{"compound": "triclinic C18H4F4N4S4", "space_group": "P-1", "system": "pressure: 1 GPa", "measured": "C18H4F4N4S4 (P-1) at ambient pressure: volume = 12.15 Å³/atom (93 K, diffraction)", "method": "r²SCAN+D3(BJ)", "average volume per atom [Å^3/atom]": 11.3}
{"compound": "monoclinic ScWMo4", "space_group": "C2/m", "system": "-1% uniaxial deformation along [001]", "method": "DFT-PBEsol", "average volume per atom [Å^3/atom]": 15.8}
{"compound": "rhombohedral Co2Cu5Al", "space_group": "R-3m", "system": "+1.5% uniaxial deformation along [0001]", "method": "MACE-MPA-0 (machine-learned potential)", "average volume per atom [Å^3/atom]": 12.2}
{"compound": "trigonal NbW3S7Se", "space_group": "P3m1", "system": "-1.5% biaxial strain parallel to (0001)", "method": "rev-vdW-DF2", "average volume per atom [Å^3/atom]": 18.1}